First-principles data

compound & space group & functional & remark & formation energy from the elements [eV per atom] & measured \\
\hline
YLuTa2O8 & P2 & PBEsol & doubtful: it includes the strain energy of another functional's geometry & -3.37 & - \\
VCo4Ni3Al18 & Cm & PBE & - & -0.41 & - \\
A-site-ordered spinel CuGaCr4S8 & - & LDA & doubtful: it includes the strain energy of another functional's geometry & -0.72 & - \\
ordered NbS0.5Se1.5 & P3m1 & PBEsol & doubtful: it includes the strain energy of another functional's geometry & -0.95 & - \\
Au3In3N2P2 & P4mm & PET-MAD-S 1.6 (machine-learned potential) & - & 0.57 & - \\
SrZnS2 & R-3m & MACE-MPA-0 (machine-learned potential) & - & -1.21 & - \\
delta-niobium(III) nitride & - & LDA & doubtful: it includes the strain energy of another functional's geometry & -1.39 & NbN (phase not stated): formation enthalpy = -59 kcal/mol, or -1.28 eV/atom (298 K) \\
CdGa2GeO6 & P-3m1 & PBE+D3(BJ) & - & -1.51 & - \\
ordered Hf0.75Ti0.25O2 & Cmmm & SevenNet-0 (machine-learned potential) & - & -3.34 & - \\
ThRu2 & Fd-3m & PBEsol & - & -0.28 & formation enthalpy = -86.69 kJ/mol (high-temperature direct synthesis calorimetry) \\
Fe2PBr & R-3m & PBEsol & - & -0.17 & - \\
BaPd2Sb2 & P4/mmm & r2SCAN & - & -0.78 & - \\